Relaxed structures from a DFT study of Br on O's site in TeO2 (P41212)

They can include metastable forms and reference structures, such as a clean host or a free molecule. Learned potentials proposed many of the starting structures, and made any amorphous part.

A periodic cell (32 O and 16 Te atoms), relaxed in DD-RSH-CAM with forces of up to 0.25 eV/Å left:
48
Lattice="-9.6885 0 0 0 -9.6885 0 -4.8443 -4.8443 7.7035" pbc="T T T"
Te -4.656 -9.49 0
Te -9.489 -4.652 0.002
O -7.966 -5.963 0.544
O -3.139 -5.969 0.547
O -7.97 -1.118 0.542
O -3.109 -1.1 0.545
O -8.985 -8.381 1.376
O -4.148 -8.384 1.393
O -8.977 -3.544 1.387
O -4.12 -3.521 1.363
Te -7.457 -7.075 1.939
Te -2.626 -7.065 1.936
Te -7.447 -2.222 1.933
Te -2.602 -2.223 1.927
O -11.011 -10.361 2.489
O -6.164 -10.358 2.48
O -11.014 -5.51 2.474
O -6.167 -5.523 2.49
O -8.587 -11.405 3.298
O -3.746 -11.406 3.292
O -8.6 -6.562 3.293
O -3.744 -6.566 3.32
Te -5.027 -9.854 3.847
Te -9.885 -5.01 3.845
Te -9.875 -9.851 3.855
Te -5.039 -5.009 3.859
O -11.417 -8.538 4.398
O -6.566 -8.516 4.379
O -11.416 -3.688 4.389
O -6.575 -3.679 4.385
O -10.377 -10.958 5.244
O -5.533 -10.948 5.243
O -10.396 -6.107 5.239
O -5.55 -6.097 5.261
Te -11.93 -12.283 5.785
Te -7.082 -12.272 5.784
Te -11.932 -7.43 5.783
Te -7.088 -7.431 5.785
O -13.22 -8.972 6.326
O -8.386 -8.97 6.305
O -13.224 -4.13 6.319
O -8.379 -4.114 6.33
O -5.955 -12.805 7.148
O -10.808 -12.808 7.158
O -5.97 -7.956 7.157
O -10.804 -7.943 7.158
Te -14.348 -14.337 7.697
Te -9.507 -9.483 7.695
